Within r²SCAN+rVV10, Pd3Se8 (R-3) is found to have a mean atomic volume of 21.1 Å^3/atom.

Within DFT-r2SCAN, Ge2BAs (I-42d) is found to have a mean atomic volume of 17.9 Å^3/atom.

CuSn2 (Fm-3m) was studied in r²SCAN+rVV10, where its mean atomic volume equals 21.8 Å^3/atom.

Within r²SCAN+rVV10, Er4Sb3 (I-43d) is found to have a mean atomic volume of 26.3 Å^3/atom.

Within r²SCAN+rVV10, Pr4OsAg (F-43m) is found to have a mean atomic volume of 28.2 Å^3/atom.

Within DFT-r2SCAN, AgCd2AlO4 (Pmn21) is found to have a mean atomic volume of 14.4 Å^3/atom.

Within r²SCAN+U, GdTiO3Cl (C2/m) is found to have a mean atomic volume of 15.3 Å^3/atom.

ZnGa4As4S (R3m) was studied in r²SCAN+rVV10, where its mean atomic volume equals 21.9 Å^3/atom.

Sr6In2O (Fm-3m) was studied in DFT-r2SCAN, where its mean atomic volume equals 33.6 Å^3/atom.

Within DFT-r2SCAN, half-Heusler ZrPdSn is found to have a mean atomic volume of 21.4 Å^3/atom. When ZrPdSn (F-43m) is measured, the volume is 21.05 Å³/atom (diffraction).

Within DFT-HSE06, SrAu2(SO4)4 (Fddd) is found to have a mean atomic volume of 16.4 Å^3/atom.

Within r²SCAN+rVV10, Pd4Cu3Sb (P4/mmm) is found to have a mean atomic volume of 14.2 Å^3/atom.

Within DFT-r2SCAN, BaLaCuTe3 (Pnma) (no spin) is found to have a mean atomic volume of 32.3 Å^3/atom. In experiments on BaLaCuTe3 (Pnma), the volume is 32.60 Å³/atom (diffraction).

LaFeTeO6 (P-31c) was studied in DFT-HSE06, where its mean atomic volume equals 13.5 Å^3/atom.

Within DFT-r2SCAN, Pd8Ge2Sb (C2/m) is found to have a mean atomic volume of 15.7 Å^3/atom.

L10 manganese aluminum was studied in DFT-r2SCAN, where its mean atomic volume equals 13.9 Å^3/atom.

Within DFT-r2SCAN, V3MoRu2 (Cmmm) is found to have a mean atomic volume of 13.6 Å^3/atom.

Within r²SCAN+rVV10, La3Si2O (C2/c) is found to have a mean atomic volume of 24.9 Å^3/atom.

NdAlGe2O7 (P21/c) was studied in DFT-HSE06, where its mean atomic volume equals 12.2 Å^3/atom.

Within r²SCAN+D4, LaSbS3 (P21/c) is found to have a mean atomic volume of 28.2 Å^3/atom.

2-manganese tetraphosphide was studied in r²SCAN+rVV10, where its mean atomic volume equals 14.4 Å^3/atom. Measurements on MnP4 (P-1) find a volume of 14.61 Å³/atom (diffraction).

Within DFT-r2SCAN, rhombohedral aluminum fluoride is found to have a mean atomic volume of 10.8 Å^3/atom. Experiment gives it a volume of 10.90 Å³/atom (diffraction).

AgMg15S16 (I4/mmm) was studied in r²SCANh, where its mean atomic volume equals 17.8 Å^3/atom.

AgSb7Te16F48 (P1) was studied in r²SCAN+rVV10, where its mean atomic volume equals 17.8 Å^3/atom.